r2SCAN gives Cr5Co (space group Cmmm) (remark: not the ground state; doubtful) a mean density of states in a window of roughly ±0.2 eV centred on EF of 0.728 states/eV per atom, a spin polarization near the Fermi level of 23.64 % and a largest local spin magnetic moment μ_spin of 1.613 μB. PET-OMAD-S (machine-learned potential) gives 1T-PdSe2 (space group P-3m1) (remark: doubtful: it relaxed to a cell whose proportions differ from the given one's by over 8%) a volume of 19.0 Å^3/atom. When PdSe2 (Pbca) is measured, the volume is 21.20 Å³/atom (diffraction). HLE17 predicts that C7H3ClN2O2 (space group P-1) (P = 1.5 GPa) has a theoretical energy gap of 2.59 eV. LC-ωPBE predicts that Fe-langasite Ba3Fe3Si2TaO14 (UUD spin structure) has a theoretical energy gap of 9.53 eV. r2SCAN predicts that Sr (space group Im-3m) (-0.75% biaxial strain in the (111) plane) has a volume of 55.0 Å^3/atom. In the lab, unstrained Sr (Fm-3m) shows a volume of 56.32 Å³/atom (diffraction). PBEsol gives YCaSe2 (space group P4/mmm) a theoretical energy gap of 0.00 eV. vdW-DF-cx predicts that InAgPdPt (space group Pmmm) has a theoretical energy gap of 0.00 eV. r2SCAN0 gives double perovskite YBa2SbO6 (shear strain of +6.75% between the [110] and [001] directions) a theoretical minimum direct energy gap of 6.918 eV. rVV10 predicts that MnNbSe3 (space group P21/m) has a formation energy from the elements of -0.62 eV atom⁻¹. r2SCAN predicts that Y3Te2Se2 (space group C2/m) has a K0 of 48 GPa. MS2 gives Ni2CuSn3 (space group R-3c) a theoretical energy gap of 0.00 eV. mBEEF gives ordered Ti1.5Hf1.5V (space group Immm) (P = 4 GPa) a mean density of states in a window of roughly ±0.2 eV centred on EF of 1.742 states/eV per atom. LDA gives V2YO6 (space group P-31m) a magnetization M of 0.11 μ_B/atom. r2SCAN predicts that infinite-layer SrCuO2 (space group P4/mmm) (at 2 GPa) has a mean density of states in a window of roughly ±0.2 eV centred on EF of 0.172 states/eV per atom and an average vF of 6.945 10⁵ m/s. PBEsol predicts that Zr4InBi (space group Cmmm) (+1% biaxial strain in the (100) plane) has a theoretical energy gap of 0.00 eV. MACE-MPA-0 (machine-learned potential) gives Ag3PS4 (space group P-43m) a volume of 22.3 Å^3/atom. As measured, Ag3PS4 (Pmn21) has a volume of 21.32 Å³/atom (diffraction).